DFT results

| compound | symmetry | case | method | remark | ionization potential [eV] | observed |
|---|---|---|---|---|---|---|
| Sb4SeS5 | - | sheet | HSE03 | doubtful | 6.17 | - |
| orthorhombic germanium monosulfide | Pnma, No. 62 | two-dimensional crystal, 1 layer | r2SCAN+rVV10 | - | 5.28 | GeS (orthorhombic (GeS-type, Pnma)): ionisation energy 5.7 eV (photoemission) |
| trigonal Ga2AlP2As | P3m1, No. 156 | (11-20) surface plane, 5.9 Å film | RPBE | - | 5.22 | - |
| trigonal potassium fluorotitanate (K2TiF6) | P-3m1, No. 164 | (10-10) surface plane, 14.8 Å film | DFT (PBEsol) | - | 7.44 | - |
| trigonal In3NPAs | P3m1, No. 156 | (11-20) surface plane, 6.0 Å film | DFT (PBEsol) | - | 5.00 | - |
| trigonal bismuth triiodide (BiI3) | P-31m, No. 162 | two-dimensional crystal, 1 layer | SCAN | - | 6.71 | BiI3 (R-3): ionisation energy 6.3 eV (film, ultraviolet photoelectron spectroscopy) |
| tetragonal BaZnAsF | P4/nmm, No. 129 | (1 0 0) surface plane, 8.4 Å film | HSE06@PBE | - | 4.01 | - |
| monoclinic Hf2ZrSe6 | C2/m, No. 12 | two-dimensional crystal, 1 layer | DFT-LDA | - | 5.73 | - |
| WMoO6 | Pmn21 | sheet, 1 layer | DFT-LDA | doubtful | 8.71 | - |
| trigonal Cd2AsCl | P3m1, No. 156 | (11-20) surface plane, 9.0 Å film | DFT-LDA | - | 5.41 | - |
| trigonal Mg3SSeTe | P3m1, No. 156 | (11-20) surface plane, 6.4 Å film | PBE0@PBE | - | 6.54 | - |
| gallium nitride (GaN) | - | thin (10-10)-oriented layer, about 14 Å thick, with In for the outermost Ga | DFT (PBE) | - | 4.76 | - |
| beta-GaSe | P63/mmc | sheet, 2 layers | DFT-LDA | - | 5.70 | GaSe (phase not stated): ionisation energy 5.4 eV |
| indium arsenide (InAs) | - | thin (110)-oriented layer, about 9 Å thick, with Sb for the outermost As | DFT (PBE) | - | 4.44 | - |
| TiO2-II | Pbcn | (010) surface, 8.4 Å film | DFT (PBEsol) | - | 7.15 | TiO2 (anatase, I41/amd): ionisation energy 7.3 eV (valence band maximum relative to vacuum) |
| InGaAl2P4 | Cm | (010) surface, 9.8 Å film | DFT (PBEsol) | - | 5.49 | - |
| monoclinic Si2CGe | Cm, No. 8 | (0 1 0) surface plane, 3.4 Å film | DFT (PBEsol) | - | 4.92 | - |
| SnO2 | - | (110) film, about 7 Å thick, with Hf for the outermost Sn | DFT (PBE) | - | 6.06 | - |
| lutetium nitride (LuN) | - | thin (001)-oriented layer, about 10 Å thick, with Sc for the outermost Lu | DFT (PBE) | - | 3.94 | - |
| trigonal ScAlP2 | P3m1, No. 156 | (11-20) surface plane, 8.0 Å film | DFT (PBEsol) | - | 5.06 | - |
| orthorhombic ordered In0.8Ga0.2As | Imm2, No. 44 | (1 0 0) surface plane, 4.3 Å film | DFT (PBEsol) | - | 5.10 | - |
| Al3PN2 | Cmc21 | (110) surface, 5.0 Å film | DFT (PBE) | - | 5.86 | - |
| CdI2-type tin diselenide | - | two-dimensional crystal, 3 layers | PBE+D3 | - | 5.90 | - |
| ZrO2 | Pca21 | (100) surface, 10.5 Å film | DFT (r2SCAN) | - | 7.60 | - |
| monoclinic PtSSe | P2_1/m, No. 11 | two-dimensional crystal, 2 layers | PBE+D3(BJ) | - | 5.12 | - |
| trigonal BaCd2Sb2 | P-3m1, No. 164 | (10-11) surface plane, 3.7 Å film | DFT (PBEsol) | - | 4.06 | - |
| BaTe | - | (110) film, about 10 Å thick | PW91 | - | 4.06 | - |
| orthorhombic PbSnS2 | Amm2, No. 38 | (0 1 0) surface plane, 10.3 Å film | DFT (r2SCAN) | - | 4.98 | - |
| rhombohedral ordered Mg0.2Hg0.8S | R3m, No. 160 | (11-20) surface plane, 8.4 Å film | DFT (PBE) | - | 5.76 | - |
| SiO2 | Pna21 | (010) surface, 10.6 Å film | DFT (r2SCAN) | - | 8.35 | SiO2 (amorphous): ionisation energy 9.4 eV |
| orthorhombic Ba2PbAs2 | Cmc2_1, No. 36 | (1 0 0) surface plane, 6.7 Å film | DFT (PBEsol) | - | 3.43 | - |
| Janus SnSSe | P3m1 | sheet, 2 layers | r2SCAN+D3(BJ) | doubtful | 6.64 | - |